DFT results

compound, space group, case, method, remark, result, measured
AuPTe2, Pm, -, rev-vdW-DF2, -, heat of formation 0.17 eV atom⁻¹, -
C₁₈H₁₀Cl₂N₂O₄, "P2₁/c, no. 14", at 4 GPa, r²SCAN+D3(BJ), doubtful: a label or description may not fit the structure that was computed, minimum first-shell distance around H 1.075 Å; largest H–ligand distance in the first coordination shell 1.095 Å, -
ordered Sr₀.₈Ba₀.₂S, "I4/mmm, no. 139", -, MS2, -, heat of formation -2.30 eV atom⁻¹, -
AlCo₈Nb₂Ta, "R3m, no. 160", +0.5% uniaxial strain along [0001], DFT (PBEsol), doubtful, magnetic moment per atom 0.00 μB per atom, -
Cd₂MgSSe₂, "Imm2, no. 44", -, DFT (PBEsol), -, computed minimum direct energy gap 1.152 eV, -
Rh₃MnHf₄, "P4/mmm, no. 123", +0.8% uniaxial strain along [110], DFT (r2SCAN), -, lattice parameter a 3.263 Å; unit-cell parameter c 12.64 Å; volumetric mass density 13.29 g/cc; avg. NN distance r_NN 2.761 Å; minimum first-shell distance around Hf 2.742 Å; largest Hf–ligand distance in the first coordination shell 3.263 Å, -
C₂H₈ClN₅O, "P1̄, no. 2", -3% uniaxial strain along [001], HSE06+D3(BJ), -, volume per atom 9.6 Å3/atom, "unstrained C2H8ClN5O (P-1): volume 9.67 Å³/atom (120 K, diffraction)"
beta-SiC, -, -, GFN1-xTB (tight binding), -, volume per atom 11.3 Å3/atom, volume 10.35 Å³/atom (diffraction)
LaCuO3, R-3c, -1% uniaxial strain along [0001], DFT (PBEsol), -, density of electronic states g(E) within roughly 0.2 eV on either side of the Fermi level 0.270 states/eV per atom; E_strained − E_unstrained 0.773 meV atom⁻¹; uniaxial stress (tension positive) -1.985 GPa, -
Al₄Ni₂Mn, "R3̄m, no. 166", -, PET-OMat-S (machine-learned potential), -, "c44 72.08 GPa; Poisson's ratio from the Hill-averaged bulk and shear moduli 0.247; polycrystalline longitudinal sound velocity 6.729 km s⁻¹; speed of sound (shear waves, polycrystal) 3.900 km s⁻¹; Debye temperature from elastic constants 541.1 K", -
Cu₃Mn, "Pm3̄m, no. 221", -, DFT (PBEsol), not the ground state; without LO-TO splitting, maximum zone-center phonon frequency (no LO-TO splitting) 252 1/cm, -
Cs2SnCl3Br, I4mm, -, DFT-LDA, -, average electron effective mass 0.20 mₑ, -
CsCuF6, R-3, +1% biaxial strain in the (10-10) plane, DFT (r2SCAN), -, E_strained − E_unstrained 0.291 meV atom⁻¹; average in-plane stress (tensile positive) 0.278 GPa, -
Fe₂WCSn, "P4/mmm, no. 123", on the lattice of Fe2CrCSn, PET-OMat-S (machine-learned potential), -, "c44 91.26 GPa; Poisson's ratio from the Hill-averaged bulk and shear moduli 0.307; polycrystalline longitudinal sound velocity 6.056 km s⁻¹; speed of sound (shear waves, polycrystal) 3.194 km s⁻¹; Debye temperature from elastic constants 467.3 K", -
InKS₂, "Pna2₁, no. 33", -, DFT (PBEsol), -, heat of formation -0.92 eV atom⁻¹, -
CoIr₂Zr, "P4/mmm, no. 123", "-3.6% biaxial strain in the (100) plane, other dimensions held", PET-OMat-S (machine-learned potential), -, E_strained − E_unstrained 70.77 meV atom⁻¹; average in-plane stress (tensile positive) -23.25 GPa, -
Ti₄N₅, "I4/m, no. 87", +3.6% shear strain between [110] and [001], DFT (r2SCAN), -, density of electronic states g(E) within roughly 0.2 eV on either side of the Fermi level 0.231 states/eV per atom; E_strained − E_unstrained 7.039 meV atom⁻¹; shear stress σ_s 6.147 GPa, -
PrSeCl, "P4/nmm, no. 129", -, LC-ωPBE, -, computed E_gap 6.07 eV, -
Zn₃Ir₂Y, "P6/mmm, no. 191", -, vdW-DF-cx, -, computed E_gap 0.00 eV, -
Hf₂N₂O, "I4/mmm, no. 139", -, SevenNet-l3i5+D3(BJ) (machine-learned potential), -, heat of formation -2.27 eV atom⁻¹, -
BiFeLaBaO₆, "Cm, no. 8", -, PBEsol+SOC, -, density of electronic states g(E) within roughly 0.2 eV on either side of the Fermi level 0.126 states/eV per atom; highest spin moment of any atom 3.533 μ_B; max. abs. orbital moment on a single atom 0.030 μ_B, -
Sn₃NiRu₂, "Cmmm, no. 65", -, DFT (r2SCAN), -, "density of electronic states g(E) within roughly 0.2 eV on either side of the Fermi level 0.536 states/eV per atom; shear modulus (VRH average) 74.44 GPa; Young's modulus E in the Hill approximation 191.3 GPa; Poisson's ratio from the Hill-averaged bulk and shear moduli 0.285; polycrystalline longitudinal sound velocity 5.207 km s⁻¹; speed of sound (shear waves, polycrystal) 2.856 km s⁻¹", -
W₃TiS₄Se₄, "P3m1, no. 156", -, DFT (r2SCAN), doubtful: it includes the strain energy of another functional's geometry, heat of formation -0.87 eV atom⁻¹, -
CoRu₃WTi₃, "P4mm, no. 99", -, LDA+SOC, -, density of electronic states g(E) within roughly 0.2 eV on either side of the Fermi level 0.749 states/eV per atom; highest spin moment of any atom 1.092 μ_B; max. abs. orbital moment on a single atom 0.091 μ_B, -